Simulation summary

## orthorhombic NbSi2Ti [No. 65], (001) biaxial strain, ε = +1.2%
LAK results
volume: 15.8 Å³/atom

## monoclinic CoRu [No. 12], +1.5% strain applied along the [010] axis
PBE results
volume: 12.3 Å³/atom

## orthorhombic CuPdSn8 [No. 21]
PBE results
volume: 24.8 Å³/atom

## NbMoCSi [R3m], -1.2% biaxial strain in the (11-20) plane
r2SCAN results
volume: 13.5 Å³/atom

## SnF2 [P41212]
LDA results
volume: 15.4 Å³/atom
observed: SnF2 (P212121): volume 18.11 Å³/atom (diffraction)

## monoclinic PtS4Zr [No. 12], -0.8% strain applied along the [001] axis
rVV10 results
volume: 21.3 Å³/atom

## tetragonal ordered HgS0.5Te0.5 [No. 115]
LAK results
volume: 32.7 Å³/atom

## WZ AsIn, (11-20) biaxial strain, ε = +1.2%
GFN1-xTB (tight binding) results
volume: 28.4 Å³/atom
observed: unstrained AsIn (F-43m): volume 27.79 Å³/atom (diffraction)

## orthorhombic CrMoO6 [No. 74], P = 4.5 GPa
CHGNet 0.3.0 (machine-learned potential) results
volume: 13.5 Å³/atom

## Mg2ZnO3 [P-6m2], -1.2% uniaxial strain along [1-100]
MACE-MPA-0 (machine-learned potential) results
volume: 11.4 Å³/atom

## HfTiO4 [I-4m2]
PET-OMAD-S (machine-learned potential) results
volume: 12.6 Å³/atom

## trigonal AlAs3In2 [No. 156]
PET-MAD-S 1.6 (machine-learned potential) results
volume: 26.5 Å³/atom